First-principles data

DFT (PBEsol) run on GaAlN2 in P3m1 finished: lattice parameter a = 3.148 Å, lattice parameter c = 5.100 Å, density ρ = 4.731 g/cm3, average nearest-neighbor distance = 1.910 Å, minimum first-shell distance around Ga = 1.935 Å, maximum first-shell bond length around gallium = 1.962 Å
r2SCAN meta-GGA run on TiSiC2 in P3m1, +1.5% [11-20] uniaxial strain finished: lattice parameter a = 3.243 Å, lattice parameter c = 5.108 Å, density ρ = 3.538 g/cm3, average nearest-neighbor distance = 1.915 Å, minimum first-shell distance around Ti = 1.973 Å, maximum first-shell bond length around titanium = 2.116 Å
DFT (PBEsol) run on ZrPtGe in F-43m, 3 GPa finished: lattice parameter a = 6.091 Å, density ρ = 10.55 g/cm3, average nearest-neighbor distance = 2.638 Å, minimum first-shell distance around Zr = 2.638 Å, maximum first-shell bond length around zirconium = 2.638 Å, ΔV/V = -1.793 %
DFT (PBEsol) run on ilmenite-type LiNbO3 in R-3 finished: lattice parameter a = 5.193 Å, lattice parameter c = 14.16 Å, density ρ = 4.456 g/cm3, average nearest-neighbor distance = 1.936 Å, mean Li–neighbor distance (6 nearest neighbors) = 2.185 Å; vs experiment: a = 5.212, c = 14.356 Å (diffraction); LiNbO3 (R3c): density 4.64 g/cm³ (298 K)